DFT results

compound, space group, case, theory, remark, result, lab value
Ni2CuAl, "P4/mmm, tetragonal", -, HISS, -, Debye temperature from elastic constants 467.7 K, -
MnFeCoNi, "R3m, rhombohedral", +3% biaxial strain in the (0001) plane, PET-OMat-S (machine-learned potential), -, volume per atom 11.3 Å^3/atom, -
HfZrTi2Pd2, P4mm, -, DFT-PBEsol, -, volume per atom 17.3 Å^3/atom, -
ordered Zr0.25Ti1.75N, "Amm2, orthorhombic", "+2.4% uniaxial strain along [100], other dimensions held", DFT-r2SCAN, -, "density of states N(E) averaged over approximately E_F ± 0.4 eV 0.498 states/eV per atom; strain energy per atom 9.365 meV/atom; uniaxial stress (+ tensile, − compressive) 9.705 GPa", -
TiRh2Al5, "Cm, monoclinic", -, DFT-PBEsol, -, heat of formation -0.53 eV/atom, -
HfFeGa2, Cmcm, -, DFT-HSE06, -, net magnetization 0.56 μ_B/atom, -
CdSc2CSn, "P4/mmm, tetragonal", -, BEEF-vdW, -, C33 146.8 GPa; C44 50.23 GPa; ν_H 0.228; polycrystalline longitudinal elastic wave velocity v_l 5.321 km/s; S-wave velocity of the polycrystalline material 3.160 km/s; Debye temperature from elastic constants 389.4 K, -
Sc6Ru4FeCo, P4/mmm, -, AM05, -, density of states N(E) averaged over approximately E_F ± 0.4 eV 0.879 states/eV per atom; near-E_F spin polarization -21.90 %; maximum local spin moment 1.648 μ_B, -
Pb3HgTe4, "P4/mmm, tetragonal", at 4 GPa, DFT-HSE06, -, calculated electronic band gap 0.00 eV, -
C10H2F4O2S, "P-1, triclinic", at 2 GPa, GW (G0W0@r²SCAN), -, calculated smallest direct gap 5.565 eV, -
HoSCl, Pmmn, at 2 GPa, rev-vdW-DF2, "doubtful: the cells may be in different spin or electronic states, so their differences needn't come from the stated change", maximum local spin moment 3.759 μ_B, -
Bi2TaSbO8, "P2/c, monoclinic", -, DFT-r2SCAN, -, calculated density 7.425 g/cm3; average nearest-neighbor distance ⟨d_NN⟩ 1.952 Å; unit cell dimension a 6.274 Å; cell length b 10.54 Å; c-axis length 6.276 Å; angle between the a and c axes of the conventional cell 113.9 deg, -
CrRh2, "Pnma, orthorhombic", -, DFT-HSE06, -, heat of formation 0.27 eV/atom, -
NbRu, "P4/nmm, tetragonal", -, DFT-r2SCAN, -, calculated density 10.06 g/cm3; average nearest-neighbor distance ⟨d_NN⟩ 2.620 Å; unit cell dimension a 3.164 Å; c-axis length 6.399 Å; mean bond length between the Ru site and its 14 nearest neighbours 2.939 Å, -
YGa3Al2N6, "C222, orthorhombic", -, DFT-PBEsol, -, static dielectric constant κ 10.8, -
Ca4SiGe3, Cm, -, DFT-HSE06, -, calculated electronic band gap 0.00 eV, -
YBO2Se, "Cmc21, orthorhombic", +2.4% uniaxial strain along [010], SCAN, -, calculated electronic band gap 2.86 eV, unstrained YBO2Se (Cmc21): band gap 3.45 eV (optical)
NaFeAlH6, P312, +0.75% biaxial strain in the (0001) plane, GLLB-SC, -, average electron effective mass 1.18 mₑ, -
Rb5RhTeO2, "P4/mmm, tetragonal", -, SevenNet-l3i5+D3(BJ) (machine-learned potential), -, heat of formation -0.97 eV/atom, -
As2S2Se, R-3m, -, rev-vdW-DF2, -, lowest Γ-point phonon frequency excluding acoustic modes (imaginary reported as negative) -25.45 cm⁻¹, -
Cs2TcFCl5, "I4mm, tetragonal", -, DFT-r2SCAN, -, heat of formation -1.72 eV/atom, -
alpha-tungstia, "P4/ncc, tetragonal", -0.75% uniaxial strain along [001], DFT-PBEsol, -, strong-absorption onset (α = 10 μm⁻¹) 1.915 eV; n at 589 nm 3.188; n at 193 nm 1.139; optical constant k at λ = 193 nm 0.981, "unstrained WO3 (P21/c): refractive index 2.5 (single crystal, 298 K, mean of principal indices, modified Chaulnes method)"
Ag2FeGeSe4, "Pmn21, orthorhombic", -, HISS, not the ground state, net magnetization 0.50 μ_B/atom, -
carbon diselenide (CSe2), "Pnma, orthorhombic", -, HLE17, -, calculated smallest direct gap 2.906 eV, -
Cu2GeS3, Imm2, "+4.5% biaxial strain in the (100) plane, other dimensions held", DFT-r2SCAN, -, average nearest-neighbor distance ⟨d_NN⟩ 2.308 Å; min. Ge–1NN distance 2.259 Å; longest Ge bond length in the first coordination shell 2.402 Å, -
RbTe, "P-62m, hexagonal", at 0.5 GPa, DFT-PBEsol, -, volume per atom 44.2 Å^3/atom, -
CsNaZnS2, "C2/c, monoclinic", -, DFT-HSE06, -, calculated electronic band gap 3.54 eV, -
ordered Fe3Ga0.5In0.5, "P4/mmm, tetragonal", -, WC, -, density of states N(E) averaged over approximately E_F ± 0.2 eV 0.450 states/eV per atom; near-E_F spin polarization -55.97 %; maximum local spin moment 2.467 μ_B, -
AuNiGa2, "P3m1, trigonal", -, PET-OMat-S (machine-learned potential), -, volume per atom 15.7 Å^3/atom, -
MgLuCu2, "Fm-3m, cubic", -, DFT (LDA), -, density of states N(E) averaged over approximately E_F ± 0.2 eV 0.680 states/eV per atom; Fermi velocity averaged over the Fermi surface 5.247 10⁵ m/s, -
Mg4Rh2PtAu, "R-3m, rhombohedral", -1% biaxial strain in the (0001) plane, DFT-r2SCAN, -, unit cell dimension a 4.377 Å; c-axis length 21.78 Å; calculated density 9.582 g/cm3; average nearest-neighbor distance ⟨d_NN⟩ 2.671 Å; min. Rh–1NN distance 2.663 Å; longest Rh bond length in the first coordination shell 2.753 Å, -
Au7AgCuSn3, "Imm2, orthorhombic", "+2.4% uniaxial strain along [010], other dimensions held", DFT-r2SCAN, -, "density of states N(E) averaged over approximately E_F ± 0.4 eV 0.304 states/eV per atom; strain energy per atom 3.975 meV/atom; uniaxial stress (+ tensile, − compressive) 2.683 GPa", -